Computed values

1. blue gold (AuIn2): hybrid DFT (HSE06) density of states within about 0.4 eV of the Fermi level 0.281 states/eV per atom
2. CdInAsS in R3m, +1.5% uniaxial strain along [0001]: hybrid DFT (HSE06) volume 27.3 Å³/atom
3. Bi2In2Te5 in P-3m1: DFT (LDA) formation energy -0.23 eV/atom
4. Cu2GaLaTi in I-4m2, using the LaTiIr2Ga cell parameters: DFT (PBEsol) resistivity times mean free path, ρλ (along c) 23.11 10⁻¹⁶ Ω m²
5. Ba2Ag2In in Immm: DFT (LDA) calculated band gap 0.00 eV
6. FeB4 in Immm: PET-OMat-S (machine-learned potential) volume 7.3 Å³/atom; vs experiment: FeB4 (Pnnm): volume = 7.28 Å³/atom (diffraction)
7. InLiSSe in I212121: optB88-vdW volume 24.9 Å³/atom
8. Mg2S5Zn3 in R3m: DFT (PBEsol) volume 20.5 Å³/atom